Computed values

Ag3Cu3N2 [#115] by HSE06+D3(BJ) -> calculated direct gap E_g,dir 1.371 eV
calcite-type magnesium carbonate by PBEsol -> static dielectric constant 6.9; vs measured: static permittivity = 8.1 (298 K)
BiSbSeTe2, sheet by SCAN -> electron affinity χ 4.55 eV
Mn2OTe [#25] by PET-OMat-S (machine-learned potential) (remark: doubtful: it relaxed to a cell whose proportions differ from the given one's by over 8%) -> frequency of the lowest Γ-point optical mode (negative values denote imaginary frequencies) 113.7 cm^-1
Li5OSb [#216] by PBEsol -> ρ 2.508 g/cc, avg. NN distance r_NN 2.109 Å, lattice parameter a 7.701 Å, mean distance d_avg of the 16 nearest atoms from the Sb site 3.227 Å
ordered AlSeCl0.5Br0.5 [#25], (001) in-plane biaxial strain of +1.2% by PBE+D3(BJ) (remark: without LO-TO splitting) -> maximum zone-center phonon frequency (no LO-TO splitting) 378 cm^-1
Ga8N5P3 [#156] by PBE+D3(BJ) -> calculated energy gap 0.00 eV
chalcopyrite MgSiP2 [I-42d], -0.8% uniaxial strain along [001] by PBE -> mean atomic volume 21.2 Å^3/atom; vs measured: unstrained MgSiP2 (I-42d): volume = 20.65 Å³/atom (diffraction)
Al3As3BiGa [#160] by GFN1-xTB (tight binding) (remark: without LO-TO splitting) -> maximum zone-center phonon frequency (no LO-TO splitting) 322 cm^-1
Hf2P [#189], (0001) in-plane biaxial strain of +1.5% by r2SCAN -> strain perpendicular to the (0001) plane -1.248 %
AlCoMoTi [#47], (010) in-plane biaxial strain of -1.5% by WC -> mean atomic volume 13.5 Å^3/atom
Be2Mn [#194], (0001) in-plane biaxial strain of +1.6% by PBEsol -> mean atomic volume 8.5 Å^3/atom